Simulation summary

Sn<sub>2</sub>PbCaTe<sub>2</sub>S<sub>2</sub> (Imma, No. 74) by MACE-MPA-0 (machine-learned potential) -> G<sub>H</sub> 21.65 GPa, modulus of elasticity (Hill average) 55.70 GPa, maximum zone-centre vibrational frequency of the computational cell 195.0 1/cm, Poisson's ratio (Voigt–Reuss–Hill average) 0.286, longitudinal sound velocity v<sub>l</sub> (polycrystalline) 3.611 km/s, transverse elastic wave velocity in the polycrystal 1.976 km/s
Zn<sub>2</sub>CdS<sub>3</sub> (Cmc2<sub>1</sub>, No. 36) by MACE-MPA-0 (machine-learned potential) -> G<sub>H</sub> 25.95 GPa, modulus of elasticity (Hill average) 68.53 GPa, Poisson's ratio (Voigt–Reuss–Hill average) 0.320, longitudinal sound velocity v<sub>l</sub> (polycrystalline) 4.798 km/s, transverse elastic wave velocity in the polycrystal 2.466 km/s, θ<sub>D</sub> from the mean sound velocity 293.4 K
W<sub>2</sub>V<sub>2</sub>B<sub>3</sub>C (Cm, No. 8) by PET-OMAD-S (machine-learned potential) -> G<sub>H</sub> 195.4 GPa, modulus of elasticity (Hill average) 484.0 GPa, maximum zone-centre vibrational frequency of the computational cell 717.7 1/cm, Poisson's ratio (Voigt–Reuss–Hill average) 0.238, longitudinal sound velocity v<sub>l</sub> (polycrystalline) 7.080 km/s, transverse elastic wave velocity in the polycrystal 4.149 km/s
AlPdAg<sub>5</sub> (P1, No. 1) by SevenNet-0 (machine-learned potential) -> G<sub>H</sub> 18.44 GPa, modulus of elasticity (Hill average) 52.10 GPa, maximum zone-centre vibrational frequency of the computational cell 205.0 1/cm, mixing enthalpy with respect to R-3 Ag<sub>6</sub>Al and R-3 Pd<sub>6</sub>Al -41.45 meV/atom, Poisson's ratio (Voigt–Reuss–Hill average) 0.412, longitudinal sound velocity v<sub>l</sub> (polycrystalline) 3.645 km/s
SnAg<sub>2</sub>Te<sub>3</sub> (Fdd2, No. 43) by PET-OMat-S (machine-learned potential) -> G<sub>H</sub> 10.56 GPa, modulus of elasticity (Hill average) 28.77 GPa, Poisson's ratio (Voigt–Reuss–Hill average) 0.362, longitudinal sound velocity v<sub>l</sub> (polycrystalline) 2.915 km/s, transverse elastic wave velocity in the polycrystal 1.354 km/s, θ<sub>D</sub> from the mean sound velocity 139.5 K
Ta<sub>2</sub>Nb<sub>3</sub>V<sub>2</sub>C<sub>7</sub> (R3m, No. 160) by SevenNet-0 (machine-learned potential) -> G<sub>H</sub> 97.86 GPa, modulus of elasticity (Hill average) 264.9 GPa, single-crystal elastic constant C11 444.1 GPa, single-crystal elastic constant C12 239.8 GPa, single-crystal elastic constant C13 241.7 GPa, single-crystal elastic constant C33 385.2 GPa
Ga<sub>3</sub>Co<sub>4</sub>Mg (R-3m, No. 166) by PET-OMat-S (machine-learned potential) -> G<sub>H</sub> 82.10 GPa, modulus of elasticity (Hill average) 209.3 GPa, single-crystal elastic constant C11 280.4 GPa, single-crystal elastic constant C12 102.2 GPa, single-crystal elastic constant C13 81.16 GPa, single-crystal elastic constant C33 303.2 GPa
Sn<sub>2</sub>Fe<sub>3</sub>Mn<sub>3</sub> (Pm, No. 6) by PET-OMat-S (machine-learned potential) -> G<sub>H</sub> 64.02 GPa, modulus of elasticity (Hill average) 153.2 GPa, maximum zone-centre vibrational frequency of the computational cell 266.8 1/cm, mixing enthalpy with respect to P63/mmc Mn<sub>3</sub>Sn and P63/mmc Fe<sub>3</sub>Sn 3.417 meV/atom, Poisson's ratio (Voigt–Reuss–Hill average) 0.197, longitudinal sound velocity v<sub>l</sub> (polycrystalline) 4.550 km/s
Ta<sub>10</sub>Ge<sub>5</sub>Si (I422, No. 97) by PET-OMat-S (machine-learned potential) -> G<sub>H</sub> 119.0 GPa, modulus of elasticity (Hill average) 297.7 GPa, single-crystal elastic constant C11 380.5 GPa, single-crystal elastic constant C12 102.3 GPa, single-crystal elastic constant C13 125.8 GPa, single-crystal elastic constant C33 326.3 GPa
CdPd<sub>5</sub> (C2/m, No. 12) by SevenNet-0 (machine-learned potential) -> G<sub>H</sub> 28.04 GPa, modulus of elasticity (Hill average) 78.96 GPa, Poisson's ratio (Voigt–Reuss–Hill average) 0.408, longitudinal sound velocity v<sub>l</sub> (polycrystalline) 4.041 km/s, transverse elastic wave velocity in the polycrystal 1.593 km/s, θ<sub>D</sub> from the mean sound velocity 212.7 K
Ba2SrAu3In9 (Fmm2) by PET-OMAD-S (machine-learned potential) -> G<sub>H</sub> 20.88 GPa, modulus of elasticity (Hill average) 54.95 GPa, maximum zone-centre vibrational frequency of the computational cell 169.6 1/cm, mixing enthalpy with respect to I4mm BaAuIn<sub>3</sub> and I4mm SrAuIn<sub>3</sub> 1.722 meV/atom, Poisson's ratio (Voigt–Reuss–Hill average) 0.316, longitudinal sound velocity v<sub>l</sub> (polycrystalline) 3.062 km/s
RuRbCsCl<sub>4</sub>Br<sub>2</sub> (I-4m2, No. 119) by MACE-MPA-0 (machine-learned potential) -> G<sub>H</sub> 4.27 GPa, modulus of elasticity (Hill average) 10.92 GPa, maximum zone-centre vibrational frequency of the computational cell 279.8 1/cm, mixing enthalpy with respect to I4/mmm Rb<sub>2</sub>RuCl<sub>4</sub>Br<sub>2</sub> and I4/mmm Cs<sub>2</sub>RuCl<sub>4</sub>Br<sub>2</sub> 3.013 meV/atom, Poisson's ratio (Voigt–Reuss–Hill average) 0.278, longitudinal sound velocity v<sub>l</sub> (polycrystalline) 2.008 km/s
ZrHfSiGeO<sub>8</sub> (I-4m2, No. 119) by HSE06 -> G<sub>H</sub> 102.5 GPa, modulus of elasticity (Hill average) 267.3 GPa, single-crystal elastic constant C11 407.7 GPa, single-crystal elastic constant C12 77.91 GPa, single-crystal elastic constant C13 152.9 GPa, single-crystal elastic constant C33 483.9 GPa
Sn<sub>3</sub>Ge<sub>3</sub>S<sub>4</sub>Te<sub>2</sub> (Cm, No. 8) by PET-OMat-S (machine-learned potential) -> G<sub>H</sub> 15.29 GPa, modulus of elasticity (Hill average) 37.88 GPa, maximum zone-centre vibrational frequency of the computational cell 278.2 1/cm, Poisson's ratio (Voigt–Reuss–Hill average) 0.239, longitudinal sound velocity v<sub>l</sub> (polycrystalline) 2.975 km/s, transverse elastic wave velocity in the polycrystal 1.742 km/s
FeCoNi2 (Pm) by EAM (force field) (remark: doubtful: it relaxed to a cell whose proportions differ from the given one's by over 8%) -> G<sub>H</sub> 63.57 GPa, modulus of elasticity (Hill average) 168.6 GPa, maximum zone-centre vibrational frequency of the computational cell 313.0 1/cm, Poisson's ratio (Voigt–Reuss–Hill average) 0.326, longitudinal sound velocity v<sub>l</sub> (polycrystalline) 5.334 km/s, transverse elastic wave velocity in the polycrystal 2.709 km/s
CsIBrF (I4/mmm) by PBEsol -> G<sub>H</sub> 5.57 GPa, modulus of elasticity (Hill average) 15.08 GPa, maximum zone-centre vibrational frequency of the computational cell 274.9 1/cm, mixing enthalpy with respect to P4/mmm CsI<sub>2</sub>F and P4/mmm CsBr<sub>2</sub>F -10.32 meV/atom, Poisson's ratio (Voigt–Reuss–Hill average) 0.352
CaSr<sub>3</sub>Ge<sub>2</sub>O<sub>8</sub> (Amm2, No. 38) by MACE-MPA-0 (machine-learned potential) -> G<sub>H</sub> 65.50 GPa, modulus of elasticity (Hill average) 166.6 GPa, maximum zone-centre vibrational frequency of the computational cell 721.4 1/cm, mixing enthalpy with respect to I4/mmm Ca<sub>2</sub>GeO<sub>4</sub> and I4/mmm Sr<sub>2</sub>GeO<sub>4</sub> 8.461 meV/atom, Poisson's ratio (Voigt–Reuss–Hill average) 0.272, longitudinal sound velocity v<sub>l</sub> (polycrystalline) 6.339 km/s
Zr2Ni2Ag (P4/mbm) by PET-OMat-S (machine-learned potential) -> G<sub>H</sub> 43.89 GPa, modulus of elasticity (Hill average) 118.1 GPa, single-crystal elastic constant C11 176.6 GPa, single-crystal elastic constant C12 90.59 GPa, single-crystal elastic constant C13 112.8 GPa, single-crystal elastic constant C33 159.4 GPa
Ni<sub>2</sub>SiO<sub>4</sub> (nickel(II) orthosilicate) (Fd-3m, No. 227) by r²SCAN -> G<sub>H</sub> 107.4 GPa, modulus of elasticity (Hill average) 278.4 GPa, single-crystal elastic constant C11 378.4 GPa, single-crystal elastic constant C12 152.5 GPa, single-crystal elastic constant C44 103.8 GPa, maximum local spin moment 1.664 μB; vs experimental value: shear modulus = 106 GPa (spinel, single crystal, 298 K), C11 = 366 GPa (single crystal, 293 K, Brillouin spectroscopy), C12 = 155 GPa (spinel, single crystal, 298 K), C44 = 106 GPa (spinel, single crystal, 298 K); Ni2SiO4 (Pnma): ordered moment = 2.08 μB (for Ni, the larger of two sites' moments, at 2 K, by neutron diffraction, on a powder)
Cs<sub>2</sub>TeCl<sub>4</sub>Br<sub>2</sub> (I4/mmm, No. 139) by PET-OMAD-S (machine-learned potential) -> G<sub>H</sub> 5.79 GPa, modulus of elasticity (Hill average) 14.56 GPa, single-crystal elastic constant C11 18.77 GPa, single-crystal elastic constant C12 4.72 GPa, single-crystal elastic constant C13 7.09 GPa, single-crystal elastic constant C33 15.12 GPa
SnMg<sub>2</sub>Ge<sub>2</sub>O<sub>8</sub> (C2/m, No. 12) by MACE-MPA-0+D3(BJ) (machine-learned potential) -> G<sub>H</sub> 49.90 GPa, modulus of elasticity (Hill average) 134.3 GPa, maximum zone-centre vibrational frequency of the computational cell 662.1 1/cm, Poisson's ratio (Voigt–Reuss–Hill average) 0.346, longitudinal sound velocity v<sub>l</sub> (polycrystalline) 6.457 km/s, transverse elastic wave velocity in the polycrystal 3.136 km/s
SnAg<sub>6</sub>Sb (P-6m2, No. 187) by MACE-MPA-0 (machine-learned potential) -> G<sub>H</sub> 17.87 GPa, modulus of elasticity (Hill average) 49.22 GPa, maximum zone-centre vibrational frequency of the computational cell 129.2 1/cm, mixing enthalpy with respect to P63/mmc Ag<sub>3</sub>Sn and P63/mmc Ag<sub>3</sub>Sb -0.120 meV/atom, Poisson's ratio (Voigt–Reuss–Hill average) 0.377, longitudinal sound velocity v<sub>l</sub> (polycrystalline) 3.121 km/s
Al<sub>2</sub>Ag<sub>4</sub>La (I4/mmm, No. 139) by MACE-MPA-0 (machine-learned potential) -> G<sub>H</sub> 24.33 GPa, modulus of elasticity (Hill average) 66.21 GPa, single-crystal elastic constant C11 106.0 GPa, single-crystal elastic constant C12 79.71 GPa, single-crystal elastic constant C13 44.20 GPa, single-crystal elastic constant C33 165.6 GPa
CaPt3Ga2 (P6/mmm) by r²SCAN -> G<sub>H</sub> 74.01 GPa, modulus of elasticity (Hill average) 190.7 GPa, single-crystal elastic constant C11 243.4 GPa, single-crystal elastic constant C12 81.12 GPa, single-crystal elastic constant C13 104.4 GPa, single-crystal elastic constant C33 293.5 GPa